First-principles data

Formula & Symmetry & System & Theory & Remark & Result & lab value \\
\hline
RuRhCo6 intermetallic & Pmm2 & +2% biaxial strain in the (001) plane, other dimensions held & PBEsol & - & magnetic moment 1.2 μB/atom & - \\
ordered Mg0.5Cd0.5S0.75Te0.25 & R3m & - & PBEsol & without LO-TO splitting & highest zone-center phonon 373 cm-1 & - \\
C5H10N2NiO8 & P-1 & at 4 GPa & BEEF-vdW & - & magnetic moment 0.1 μB/atom & - \\
Y2AgCd intermetallic & P4/mmm & - & HSE06 & - & calculated band gap 0.0 eV & - \\
Rh2Al3 intermetallic & I4/mmm & - & OFR2 & - & density of states within about 0.2 eV of the Fermi level 0.563 states/eV per atom & - \\
cobalt nickel ruthenium silicide CoNi4Ru2Si4 & P3m1 & - & r²SCAN & - & density of states within about 0.4 eV of the Fermi level 0.712 states/eV per atom & - \\
HfCrRuAl intermetallic & F-43m & - & PBEsol & - & lowest optical phonon at the zone centre (negative if imaginary) 195.3 cm⁻¹ & - \\
Ta5Ag3 intermetallic & Cmm2 & - & PBEsol & - & formation energy 0.1 eV/atom & - \\
BaNiC2O6 & R-3m & - & LAK & not the ground state & largest spin moment on one atom 1.761 μB & - \\
indium gallium nitride In6GaN7 & R3 & - & PBEsol & - & volume 15 Å³/atom & - \\
lithium strontium gold oxide LiSr2AuO4 & P4/mmm & - & LDA & - & formation energy -2.3 eV/atom & - \\
MnFeAu4Pd3 & P-1 & P-1 order with 67% unlike pairs & r²SCAN & - & magnetic moment 0.9 μB/atom & - \\
strontium indate (SrIn2O4) & Ama2 & -0.75% biaxial strain in the (001) plane & r²SCAN & - & hole mass (harmonic mean over directions) 1.243 m_e; energy relative to the unstrained cell 0.895 meV/atom; mean in-plane stress, positive in tension -0.881 GPa & - \\
Pt2NiZn intermetallic & I4/mmm & spins ferromagnetic & AM05 & - & calculated band gap 0.0 eV & - \\
RhAl2Cu2 intermetallic & P4/m & -1.5% biaxial strain in the (001) plane & PBEsol & - & volume 13 Å³/atom & - \\
Co4FePtNi12 & P-1 & -2% uniaxial strain along [100] & MACE-MPA-0 (machine-learned potential) & - & volume 11 Å³/atom & - \\
Ga5Sb2AsS3 & Pmm2 & - & r²SCAN+SOC & - & hole mass (harmonic mean over directions) 0.176 m_e & - \\
titanium lead silicide Ti5PbSi2 & I4/mcm & - & rMS-RPBEl & - & density of states within about 0.4 eV of the Fermi level 1.120 states/eV per atom & - \\
yttrium iron garnet (YIG) & - & - & r²SCAN & without LO-TO splitting & highest zone-center phonon 730 cm-1 & highest zone-centre phonon = 739 cm⁻¹ (single crystal, polarised Raman scattering) \\
BaSrNb4O12 & P2/m & +2.4% biaxial strain in the (100) plane & AM05 & - & calculated smallest direct gap 2.984 eV & unstrained Ba0.5Sr0.5Nb2O6 (alloy, P4bm): smallest direct gap = 4.4 eV (photoelectrolysis quantum efficiency) \\
C26H10F4S4 & P21/c & - & rev-vdW-DF2 & doubtful & hole mass (harmonic mean over directions) 4.991 m_e & - \\
Ni2AuAgIn4 intermetallic & P2/m & - & r²SCAN & - & formation energy -0.1 eV/atom & - \\
Pt6ZnSb & P4/mmm & +2.4% biaxial strain in the (001) plane & PET-OMat-S (machine-learned potential) & - & volume 16 Å³/atom & - \\
ZrTiTe4 & P2/m & +2.4% biaxial strain in the (100) plane & r²SCAN+D3(BJ) & doubtful: the average over energy may be far from the value at the Fermi level itself, and can even change the other way & density of states within about 0.2 eV of the Fermi level 0.319 states/eV per atom & - \\